Computed values

Compound  Symmetry  Case  Method  Remark  Result  experiment
cadmium lead zinc selenide CdPb3Zn4Se8  #156  keeping the CdHg3Zn4Se8 lattice  r2SCAN+rVV10  -  theoretical smallest direct gap 1.290 eV  -
B2Al3N4P  #119  -  HSE06  -  theoretical smallest direct gap 2.167 eV  -
C2N4O4Te3  C2/c  -  HSE06+D3  -  theoretical smallest direct gap 1.339 eV  -
C22H8NiO6S12  #14  external pressure of 3 GPa  rev-vdW-DF2  -  theoretical smallest direct gap 0.589 eV  -
NaCaLuH6  P-6  +0.8% biaxial strain in the (11-20) plane  MN15  -  theoretical smallest direct gap 6.536 eV  -
In6P3AsSb2  #156  -  M06-HF  -  theoretical smallest direct gap 4.214 eV  -
InCa2BaO4F  #140  -  r²SCAN  -  theoretical smallest direct gap 3.850 eV  -
AlSiO3  #162  -  AM05  -  theoretical smallest direct gap 5.533 eV  -
Bi3SbTe6  #166  external pressure of 4 GPa  HSE06  -  theoretical smallest direct gap 0.455 eV  -
tin silicide Sn3Si7  #8  -  GGA-PBEsol  doubtful: the gap is so narrow that the bands may be crossed or inverted  theoretical smallest direct gap 0.411 eV  -
calcium titanium lead oxide CaTiPb2O6  #216  keeping the CaZrPb2O6 lattice  HSEsol+SOC  -  theoretical smallest direct gap 2.689 eV; median energy of the optical transitions 6.609 eV  -
Al4BP5  #119  -  HSE06  -  theoretical smallest direct gap 1.818 eV  -
TiBa2OS3  #71  -  HSE06  -  theoretical smallest direct gap 1.756 eV  -
C3H3BrN2O3  #11  -0.5% (100) biaxial strain  HSEsol  -  theoretical smallest direct gap 4.266 eV  -
IrTe6Br3  #167  +1.5% uniaxial deformation along [0001], cell otherwise fixed  HSE06@PBE  -  theoretical smallest direct gap 1.706 eV  -
SnH3BCl5NSi  P21/m  -  r2SCAN+rVV10  -  theoretical smallest direct gap 5.474 eV  -
cadmium zinc sulfide CdZnS2  #33  -  GGA-PBEsol  -  theoretical smallest direct gap 1.509 eV  -
C4F6  R-3m  -  HSE06+D3(BJ)  -  theoretical smallest direct gap 7.664 eV  -
strontium tantalum oxide Sr2Ta2O7  #12  -  GW (G₀W₀@HSE06)  -  theoretical smallest direct gap 6.950 eV  Sr2Ta2O7 (Cmcm): band gap 4.6 eV
SnMg3SeTe3  #160  -  r2SCAN-L  -  theoretical smallest direct gap 1.395 eV  -
potassium cadmium chloride K4CdCl6  #167  +1.5% (0001) biaxial strain  GW (G₀W₀@r2SCAN)  -  theoretical smallest direct gap 6.964 eV  -
magnesium cadmium titanium nitride Mg3CdTi4N8  #1  -  DD-r2SCANH  -  theoretical smallest direct gap 3.887 eV  -
Cu5PS4Cl2  #38  -  LDA  -  theoretical smallest direct gap 1.243 eV  -
namansilite (MnNaSi2O6)  -  collinear AFM, moments changing sign from one (001) plane to the next  HSE06  -  theoretical smallest direct gap 3.160 eV; largest spin moment on one atom 3.297 μB  -